DFT results

formula; symmetry; system; method; remark; result; lab value
CaCu3; No. 166; -; HSE06; -; formation energy -0.06 eV/atom; -
L12 PtAu3; Pm-3m; -; LDA; -; density of states within about 0.4 eV of the Fermi level 0.472 states/eV per atom; -
RbY2TlSe4; No. 187; -; HSE06; doubtful: it includes the strain energy of another functional's geometry; formation energy -1.78 eV/atom; -
ordered AlAs0.25Sb0.75; No. 115; uniaxial strain ∥ [100]: -1%; r²SCAN; -; volume 27.6 Å³/atom; -
Ti2VGe2Si4; No. 21; -; HSEsol; -; calculated band gap 0.00 eV; -
ordered CaIn0.5Ga0.5N; No. 99; -; GGA-PBEsol; -; volume 16.7 Å³/atom; -
Ga2Se2Te; No. 109; -1.5% (110) biaxial strain; r²SCAN; -; volume 28.6 Å³/atom; unstrained Ga2Se2Te (I41md): volume 28.26 Å³/atom (diffraction)
CaZn3SeTe3; R3m; +0.8% biaxial strain in the (0001) plane; MACE-MPA-0 (machine-learned potential); -; volume 31.8 Å³/atom; -
ordered Sn0.125Ge0.125Si0.75; No. 146; -; optB88-vdW; -; density of states within about 0.2 eV of the Fermi level 0.159 states/eV per atom; -
ordered Mg0.25Hg0.75S0.75Se0.25; No. 160; -; GGA-PBEsol; -; "density 6.503 g/cm³; mean distance to the nearest neighbour 2.524 Å; lattice constant a 4.175 Å; lattice constant c 40.66 Å; mean distance from the Mg site to its 4 nearest neighbours 2.483 Å"; -
chalcopyrite ZnSnAs2; -; -; HSE12s; -; calculated smallest direct gap 0.845 eV; band gap 0.73 eV (chalcopyrite, at Γ)
Sr2NiZnN; No. 123; -; GGA-PBEsol; -; "lowest optical phonon at the zone centre (negative if imaginary) 57.97 cm⁻¹; resistivity from phonons at 300 K (in the basal plane) 33.67 μΩ cm; resistivity from phonons at 300 K (along c) 8.536 μΩ cm; electron-phonon coupling constant λ 0.344; electrons' mean free path at 300 K 7.370 nm"; -
Cu4TiSe4; No. 121; -; GGA-PBEsol; -; formation energy -0.48 eV/atom; -
ordered In0.5Al0.5P0.5Sb0.5; No. 156; -; GGA-PBEsol; -; "lowest optical phonon at the zone centre (negative if imaginary) 46.53 cm⁻¹; mean lattice thermal conductivity at 300 K 27.45 W/(m K); lattice thermal conductivity across the c axis at 300 K 29.23 W/(m K); lattice thermal conductivity along the c axis at 300 K 23.90 W/(m K); mean lattice thermal conductivity at 300 K with a single isotope of each element 27.69 W/(m K)"; -
LiSrAs; P4/nmm; -; r²SCAN; doubtful; hole mass (harmonic mean over directions) 0.338 m_e; -
ordered Cd0.25Zn0.75S0.75Te0.25; No. 156; +1.5% strain along the [1-100] axis, no transverse cell relaxation; Stillinger-Weber (force field); without LO-TO splitting; highest zone-center phonon frequency 434 cm-1; -
Al6AsN5; No. 157; -; GGA-PBEsol; doubtful; hole mass (harmonic mean over directions) 1.618 m_e; -
ordered Ga0.2Al0.8N; No. 160; -; r²SCAN; without LO-TO splitting; highest zone-center phonon frequency 865 cm-1; -
ordered Mg0.75Hg0.25O; No. 47; -; BLYP+D3; -; hole mass (harmonic mean over directions) 1.082 m_e; -
Cd3SeSTe; No. 20; -; SevenNet-l3i5+D3(BJ) (machine-learned potential); -; "transverse speed of sound in a polycrystal 1.494 km/s; elastic Debye temperature 163.0 K"; -
CsAg2RhF6; R-3; +0.8% uniaxial strain along [11-20]; r²SCAN; without LO-TO splitting; highest zone-center phonon frequency 515 cm-1; -
ordered Bi2Se0.5Te2.5; No. 12; -; rVV10; -; "shear modulus (Hill average) 19.27 GPa; Young's modulus (Hill average) 48.61 GPa; highest zone-centre vibration of the computed cell 137.5 cm⁻¹; Poisson's ratio (Hill average) 0.261"; -
AuSbF6; No. 148; -; GGA-PBEsol; -; "density 5.207 g/cm³; mean distance to the nearest neighbour 1.987 Å; lattice constant a 5.512 Å; lattice constant c 15.73 Å; mean distance from the Au site to its 6 nearest neighbours 2.449 Å"; -
ordered Mg0.4Zn0.6O; No. 119; -; LDA; doubtful: it includes the strain energy of another functional's geometry; formation energy -2.20 eV/atom; -
ScZrRuFe; No. 216; -; PET-OMat-S (machine-learned potential); -; volume 16.3 Å³/atom; -
SrPb5Si2Cl4; No. 12; -; r²SCAN; -; "mean distance from Sr to its 6 nearest neighbours 3.028 Å; mean distance from Pb to its 6 nearest neighbours 3.182 Å"; -
ordered In0.5Ga0.5P0.75As0.25; No. 160; -; GGA-PBEsol; -; lowest optical phonon at the zone centre (negative if imaginary) 38.01 cm⁻¹; -
LaSc3O6; No. 148; -; GGA-PBEsol; doubtful; hole mass (harmonic mean over directions) 2.095 m_e; -
Hf2Mn3Fe; No. 166; -; optB86b-vdW; doubtful: it includes the strain energy of another functional's geometry; formation energy -0.31 eV/atom; -
AuAgCu; No. 107; -; HSE06; -; formation energy -0.02 eV/atom; -
Ti2VAu; P4/mmm; -; LDA (VWN); -; mean Fermi velocity 3.116 10⁵ m/s; -
SrAg2GeSi; No. 107; -; r²SCAN; -; formation energy -0.34 eV/atom; -